{"formula": "Ag2SiS3", "sg": "P21/c", "xc": "DD-PBE0", "calculated maximum gap around the Fermi energy [eV]": 2.615, "calculated gap between the highest occupied and lowest unoccupied levels [eV]": 2.615}
{"formula": "stannite Cu2ZnGeS4", "sg": "I-42m", "xc": "HSE06", "calculated maximum gap around the Fermi energy [eV]": 1.658, "calculated gap between the highest occupied and lowest unoccupied levels [eV]": 1.658, "observed": "band gap = 2.25 eV (stannite, 300 K, direct)"}
{"formula": "trirutile-type MgBi₂O₆", "case": "Ta atom occupying a Bi lattice site, 1 in every 8 substituted", "xc": "HSE06", "calculated maximum gap around the Fermi energy [eV]": 1.363, "calculated gap between the highest occupied and lowest unoccupied levels [eV]": 1.363, "observed": "undoped MgBi2O6 (P42/mnm): band gap = 1.8 eV (powder, optical band gap)"}
{"formula": "Ga₄Al₄N₇P", "sg": "Cm", "case": "neutral Ga-site vacancy (site 2 of 4), 32 atoms per supercell", "xc": "HSE06", "remark": "doubtful: the moment doesn't fit the electron count, so bands are partly filled on this k-mesh", "calculated maximum gap around the Fermi energy [eV]": 0.739, "calculated gap between the highest occupied and lowest unoccupied levels [eV]": 0.000, "total magnetization of the cell [Bohr magnetons]": 2.333, "largest local magnetic moment (spin contribution) [Bohr magnetons]": 0.541}
{"formula": "Sr2Zr3O8", "sg": "C2/m", "case": "H substituting for O (site 1 of 3), 1 in 16", "xc": "HSE06", "calculated maximum gap around the Fermi energy [eV]": 4.306, "calculated gap between the highest occupied and lowest unoccupied levels [eV]": 0.809, "total magnetization of the cell [Bohr magnetons]": 1, "largest local magnetic moment (spin contribution) [Bohr magnetons]": 0.222}
{"formula": "Rb5CoTeO2", "sg": "P4/mmm", "case": "neutral Rb vacancy (13-fold site), 36-atom cell", "xc": "PBEsol", "calculated maximum gap around the Fermi energy [eV]": 0.826, "calculated gap between the highest occupied and lowest unoccupied levels [eV]": 0.000}
{"formula": "post-perovskite MgGeO₃", "case": "In atom occupying a Ge lattice site, dopant: In, 8.33%", "xc": "PBEsol", "calculated maximum gap around the Fermi energy [eV]": 2.567, "calculated gap between the highest occupied and lowest unoccupied levels [eV]": 0.000, "observed": "undoped MgGeO3 (Pbca): optical gap = 5.68 eV (polycrystal, 295 K, diffuse reflectance)"}
{"formula": "indium gallium aluminum arsenide In₃GaAl₄As₈", "sg": "Cm", "case": "neutral Ga antisite on the As site (site 2 of 8), 32 atoms per supercell", "xc": "HSE06", "calculated maximum gap around the Fermi energy [eV]": 0.204, "calculated gap between the highest occupied and lowest unoccupied levels [eV]": 0.000}
{"formula": "Cu2CdSnS3Se", "sg": "Cm", "case": "neutral Cu vacancy, 32-atom cell", "xc": "HSE06", "calculated maximum gap around the Fermi energy [eV]": 1.190, "calculated gap between the highest occupied and lowest unoccupied levels [eV]": 0.000}
{"formula": "lanthanum indium oxide La₃InO₆", "sg": "Cmc2₁", "case": "Pb atom occupying an In lattice site, 1 in every 4 substituted", "xc": "TASK", "calculated maximum gap around the Fermi energy [eV]": 2.306, "calculated gap between the highest occupied and lowest unoccupied levels [eV]": 0.872}
{"formula": "chalcopyrite MgSiAs2", "sg": "I-42d", "case": "Cd substituting for Mg, 1 in 10", "xc": "HSE06", "calculated maximum gap around the Fermi energy [eV]": 1.813, "calculated gap between the highest occupied and lowest unoccupied levels [eV]": 1.813, "observed": "undoped MgSiAs2 (I-42d): band gap = 1.83 eV"}
{"formula": "lanthanum oxide LaO₂", "sg": "C2/m", "case": "P atom occupying an O lattice site (5-fold site), 1 in every 36 substituted", "xc": "r2SCAN+D4", "calculated maximum gap around the Fermi energy [eV]": 1.722, "calculated gap between the highest occupied and lowest unoccupied levels [eV]": 0.761}